{"formula": "Li2AgGe", "sg": "Fm-3m", "xc": "DFT (PBEsol)", "formation energy per atom [eV atom⁻¹]": -0.23}
{"formula": "W3ReS2Se6", "sg": "Pm", "case": "+1.5% biaxial strain in the (001) plane", "xc": "PBE+D3(BJ)", "theoretical VBM–CBM gap [eV]": 0.00}
{"formula": "monoclinic ordered AlAs0.75Sb0.25", "sg": "Cm, #8", "xc": "GW (G0W0 from PBE)", "theoretical VBM–CBM gap [eV]": 1.65}
{"formula": "cubic PbSrSn2O6", "sg": "Fm-3m, #225", "xc": "DFT (PBE)", "theoretical VBM–CBM gap [eV]": 1.15}
{"formula": "Cu2InScO4", "sg": "P-3m1", "xc": "DFT (PBEsol)", "incompressibility [GPa]": 141}
{"formula": "trigonal CuBiTe2", "sg": "P3m1, #156", "xc": "DFT (PBE)", "volume per atom [A^3/atom]": 33.6}
{"formula": "cubic Mn2O3", "observed": "Mn2O3 (Pbca): ordered moment 3.3 μB (for Mn, 2 K, neutron powder diffraction)", "xc": "DFT (PBEsol)", "maximum local spin moment [μ_B]": 3.278}
{"formula": "trigonal KAlSiO4", "sg": "P31c, #159", "case": "ε_biax = -3% in the (0001) plane", "xc": "AM05", "electron band mass [mₑ]": 0.48}
{"formula": "trigonal Sc2InN3", "sg": "P-3m1, #164", "case": "ε_biax = +2.4% in the (0001) plane", "xc": "HSE03", "theoretical VBM–CBM gap [eV]": 1.99}
{"formula": "tetragonal Fe2PBr", "sg": "P4mm, #99", "case": "antiferromagnetic order between adjacent (110) planes", "xc": "PBE+D3(BJ)", "volume per atom [A^3/atom]": 17.5}
{"formula": "orthorhombic BaSrSnTiO6", "sg": "Pmmm, #47", "case": "uniaxial strain ∥ [001]: +1.5%", "xc": "SevenNet-0 (machine-learned potential)", "energy relative to the unstrained structure [meV per atom]": 2.168, "uniaxial normal stress (compression negative) [GPa]": 3.458}
{"formula": "monoclinic CoAu2AgSn4", "sg": "P2/m, #10", "case": "+1% uniaxial deformation along [010], cell otherwise fixed", "xc": "MACE-MPA-0 (machine-learned potential)", "energy relative to the unstrained structure [meV per atom]": 0.702, "uniaxial normal stress (compression negative) [GPa]": 1.017}
{"formula": "monoclinic Cd6SSe2Te3", "sg": "C2, #5", "xc": "DFT (PBE)", "formation energy per atom [eV atom⁻¹]": -0.36}
{"formula": "sinoite (Si2N2O)", "case": "uniaxial strain ∥ [001]: -1%", "xc": "PBEsol+D3(BJ)", "theoretical VBM–CBM gap [eV]": 5.41}
{"formula": "Ga3AlP4", "sg": "P-4m2", "xc": "GFN1-xTB (tight binding)", "stiffness matrix element C44 [GPa]": 47.02, "Poisson's ratio (Voigt–Reuss–Hill average)": 0.274, "theoretical Vickers hardness (H_v, empirical model) [GPa]": 5.583, "polycrystalline longitudinal sound velocity [km/s]": 5.948, "polycrystalline transverse sound velocity [km/s]": 3.317, "Debye temperature from elastic constants [K]": 391.0}
{"formula": "WS2", "case": "sheet, +3.2% uniaxial strain in its plane, at right angles to a shortest lattice vector, other dimensions held", "xc": "DFT (PBE)", "electron affinity χ [eV]": 4.14}